compound, space group, case, theory, remark, result, experiment
Be3ZnSSe3, R3m, -, revTPSS, -, calculated smallest direct gap 2.691 eV, -
FeCoPt2B4, Pm, -1.6% biaxial strain parallel to (100), PBE, "doubtful: the average over energy may be far from the value at the Fermi level itself, and can even change the other way", density of states within about 0.2 eV of the Fermi level 0.233 states/eV per atom, -
KAs4O6I, P6/mmm, +0.5% biaxial strain in the (0001) plane, PBE, -, lattice constant a 5.393 Å; lattice constant c 9.565 Å; density 3.871 g/cm³; mean distance to the nearest neighbour 2.116 Å; shortest distance from As to its first shell of neighbours 1.846 Å; longest distance from As to its first shell of neighbours 1.846 Å, "unstrained KAs4O6I (P6/mmm): a = 5.27, c = 9.157 Å (diffraction)"
HfSi, Fm-3m, -, PBEsol, -, density of states at the Fermi level 0.257 states/eV per atom; energy relative to the Pnma structure 299.5 meV/atom, -
SnMgO2, P2_1/m, -, r²SCAN+rVV10, -, volume 16 Å³/atom, -
Pb2HfNbO6, P4/mmm, at 5 gigapascals, PBE, -, volume 14 Å³/atom, -
SiC, Cm, -, PW91, doubtful: it includes the strain energy of another functional's geometry, formation energy 0.4 eV/atom, "SiC (phase not stated): formation enthalpy -65.3 kJ/mol (298 K, marked uncertain)"
FeCoNi, P3m1, +1.5% uniaxial strain along [0001], MEAM (force field), -, "energy relative to the unstrained cell 1.969 meV/atom; uniaxial stress, positive in tension 3.752 GPa", -
In2GaAsSb2, Imm2, +1.2% biaxial strain in the (010) plane, PBEsol, -, volume 31 Å³/atom, -
TiVSi4, F222, at 6 GPa, PBEsol, -, volume 13 Å³/atom, -
NaCd, Pmmn, -, PBEsol, -, longest distance from Na to its first shell of neighbours 3.466 Å, -
ScTaInC, P-6m2, P-6m2 order with 0% unlike pairs, PET-MAD-S 1.6 (machine-learned potential), -, volume 17 Å³/atom, -
rock-salt LaSe, Fm-3m, -, PET-OMAD-S (machine-learned potential), -, volume 27 Å³/atom, volume 27.60 Å³/atom (diffraction)
TaRuCoAl, P4mm, -, PBE, -, density of states within about 0.2 eV of the Fermi level 0.554 states/eV per atom; mean Fermi velocity 3.253 10⁵ m/s, -
Fe6PtNi, P4/mmm, "uniaxial [100] strain of -1.5%, laterally clamped", PBEsol, -, mean distance to the nearest neighbour 2.444 Å; shortest distance from Pt to its first shell of neighbours 2.523 Å; longest distance from Pt to its first shell of neighbours 3.091 Å, -
Cd2PH, P-6m2, at 6 gigapascals, r2SCAN, -, volume 19 Å³/atom, -